Computed values

DFT (PBEsol) gives Mg4ZnO5 in Immm a lattice constant a of 2.990 Å, a lattice constant b of 4.223 Å and a lattice constant c of 14.93 Å.
rVV10 predicts that GeSb2Se2Te2 in R3m has a lattice constant a of 4.230 Å and a lattice constant c of 40.52 Å.
DFT (PBEsol) predicts that Na substituting for Sr in Sr2TiNbO6 in I4/m (1 in 6) has a lattice constant a of 5.560 Å, a lattice constant c of 7.918 Å, a mean distance from the doped site to its 12 nearest neighbours of 2.808 Å and a change in volume per atom of -1.009 %.
As measured, SnSe2 (P-3m1) has a = 3.83 Å (CdI2-type layered, single crystal, HRTEM) and a density of 6.01 g/cm³ (trigonal). PBE+D3(BJ) gives CdI2-type tin diselenide a lattice constant a of 3.840 Å, a lattice constant c of 6.007 Å, a density of 5.989 g/cm³, a mean distance to the nearest neighbour of 2.730 Å and a mean distance from Sn to its 6 nearest neighbours of 2.730 Å.